Simulation summary

griceite (LiF), -0.8% biaxial strain in the (110) plane; LDA; atomic volume: 7.7 A^3/atom [observed: unstrained LiF (Fm-3m): volume = 8.17 Å³/atom (diffraction)]
ZrVS3Te (space group P3m1); LDA; atomic volume: 20.2 A^3/atom
Li5Se (space group P-62m); PBEsol; atomic volume: 16.9 A^3/atom
LiMoOsAl (space group F-43m), +1.2% biaxial strain in the (001) plane; PBEsol; atomic volume: 13.7 A^3/atom
Ti4In3 (space group P6/mmm); HSE06; atomic volume: 18.9 A^3/atom
Sc3AsS2 (space group P-3m1); r2SCAN; atomic volume: 18.6 A^3/atom
MnGaAl2 (space group I4/mmm); HSE06 (remark: doubtful); atomic volume: 16.0 A^3/atom
Li8Po3Te (space group Pm-3m); r2SCAN; atomic volume: 24.6 A^3/atom
Cd2ZnSTe2 (space group I-4m2); Stillinger-Weber (force field); atomic volume: 28.9 A^3/atom
Y4InGaN6 (space group P2/m); HSE06; atomic volume: 13.3 A^3/atom
Zr2PdNiCu2In2 (space group P-4m2); PBEsol; atomic volume: 16.1 A^3/atom
BaZrTe3 (space group Cmmm); PBEsol; atomic volume: 34.3 A^3/atom